Calculated properties

* rhombohedral Ag₃O₄V (space group R-3): r²SCAN volume 13.9 Å3/atom [experiment: Ag3O4V (C2/c): volume = 14.58 Å³/atom (100 K, diffraction)]
* hexagonal C₅VW₄ (space group P-6m2): r²SCAN magnetization M 0.00 μB per atom
* tetragonal AlTaZn (space group P4₁22): r²SCAN volume 14.9 Å3/atom
* rhombohedral Br₂Rb₄Te (space group R-3m): r²SCAN density 2.83 g/cm³, formation energy ΔEcp relative to the most competing phases 61 meV per atom, cohesive energy (E_coh) 2.72 eV atom⁻¹
* CaFeF6 (space group C2): r²SCAN+U (remark: the magnetic order is undecided) maximum magnetic moment on an individual atom 3.28 Bohr magnetons, saturation magnetic polarisation Js 0.42 T, energy change from FM to the most stable non-FM ordering 1 meV per magnetic atom
* orthorhombic Cr₃Li₅O₈ (space group F222): r²SCAN formation energy -2.29 eV atom⁻¹
* orthorhombic BCo₂Mn (space group Pnma): PBE volume 9.7 Å3/atom
* LaNbO4 (space group I41/amd): a learned potential, quasi-harmonic to first order, on a structure that the potential relaxed and DFT didn't αL (directional avg., 300 K, ML potential) 1.7 ppm/K, mean linear thermal expansion coefficient from 300 to 1000 K predicted by a machine-learning potential 2.5 ppm/K, Grüneisen γ (300 K, ML potential) 0.31, (∂P/∂T)_V at 300 K from a machine-learned interatomic potential 0.61 MPa/K, axial thermal expansivity along a at T = 300 K using a machine-learned force field -1.6 ppm/K, αb (300 K, MLIP) -1.6 ppm/K [experiment: LaNbO4 (fergusonite, C2/c): linear thermal expansion coefficient = 14 10⁻⁶/K (298 to 773 K, undoped, on cooling, dilatometry); LaNbO4 (monoclinic fergusonite-type, C2/c): linear thermal expansion coefficient = 17.3 10⁻⁶/K (average below the monoclinic-tetragonal transition)]